Computed values

* hexagonal NaNbSe$_{2}$ (P6$_{3}$/mmc): GGA-PBEsol lowest optical phonon at the zone centre (negative if imaginary) 39.61 cm⁻¹
* hexagonal HfN (hafnium nitride) (P6$_{3}$/mmc), NiAs-type input structure: PET-OMAD-S (machine-learned potential) volume 11.8 Å³ per atom [experiment: HfN (Fm-3m): volume = 11.53 Å³/atom (diffraction)]
* hexagonal ordered Sr$_{0.5}$Ca$_{0.5}$O (P$\bar{6}$m2), +1% [1$\bar{1}$00] uniaxial strain: PBE0@PBE calculated smallest direct gap 5.670 eV
* MgZnTe2 (P3m1): MACE-MPA-0 (machine-learned potential) energy of formation -0.69 eV per atom
* In3GaSe4 (I-42m): GGA-PBE (remark: doubtful: it includes the strain energy of another functional's geometry) energy of formation -0.45 eV per atom
* WMoS$_{3}$Se, two-dimensional structure: r²SCAN (remark: doubtful) ionization potential 6.05 eV
* orthorhombic ordered Na$_{0.25}$Rb$_{0.75}$H (Pmmm), -1% [010] uniaxial strain: GGA-PBE (remark: doubtful) hole mass (harmonic mean over directions) 0.847 m_e
* 2H-WSe2 (P63/mmc), -3% biaxial strain in the (0001) plane: HSE03 calculated band gap 1.21 eV [experiment: unstrained WSe2 (P63/mmc): band gap = 1.2 eV (indirect)]
* monoclinic NbCrB$_{7}$C (Pm): GGA-PBE density of states within about 0.2 eV of the Fermi level 0.138 states/eV per atom
* cubic strontium stannate: r²SCAN volume 13.4 Å³ per atom [experiment: SrSnO3 (Pnma): volume = 13.13 Å³/atom (diffraction)]
* Sr2SnS4 (Ama2), -1.2% biaxial strain in the (010) plane: GGA-PBEsol volume 25.9 Å³ per atom [experiment: unstrained Sr2SnS4 (Ama2): volume = 26.61 Å³/atom (diffraction)]
* hexagonal MoTiSi$_{2}$ (P$\bar{6}$m2): SCAN volume 14.8 Å³ per atom
* tetragonal HfTaB$_{2}$ (P4/mmm): GGA-PBEsol energy of formation -0.57 eV per atom
* VOCl, sheet: r²SCAN electron affinity 5.53 eV
* trigonal InAlAsSb (P3m1): GGA-PBE energy of formation -0.17 eV per atom
* SnGe6Pb (P3m1): SevenNet-0 (machine-learned potential) lowest optical phonon at the zone centre (negative if imaginary) 22.13 cm⁻¹
* tetragonal SnPb$_{4}$SSe$_{4}$ (I4mm), -0.5% [100] uniaxial strain: rev-vdW-DF2 energy relative to the unstrained cell 0.125 meV/atom, uniaxial stress, positive in tension -0.234 GPa
* monoclinic ordered LaCl$_{1.5}$Br$_{1.5}$ (Pm): WC calculated smallest direct gap 3.365 eV
* rutile TiO2 (P42/mnm), +2% uniaxial strain along [001], other dimensions held: MACE-MPA-0 (machine-learned potential) energy relative to the unstrained cell 5.684 meV/atom, uniaxial stress, positive in tension 8.424 GPa
* CuFCl (F-43m): r²SCAN calculated band gap 0.00 eV
* tetragonal YScInN$_{3}$ (I4mm): LDA hole mass (harmonic mean over directions) 0.369 m_e
* trigonal Al$_{2}$GaP$_{2}$As (P3m1): r²SCAN calculated smallest direct gap 2.219 eV
* CuAu-ordered In$_{0.5}$Ga$_{0.5}$Sb (P$\bar{4}$m2): GGA-PBE bulk modulus 40 GPa
* cubic perovskite lead zirconate: GGA-PBE mean distance to the nearest neighbour 2.266 Å, lattice constant a 4.185 Å, mean distance from the Zr site to its 6 nearest neighbours 2.093 Å [experiment: a = 4.16 Å (cubic perovskite, paraelectric, 523 K)]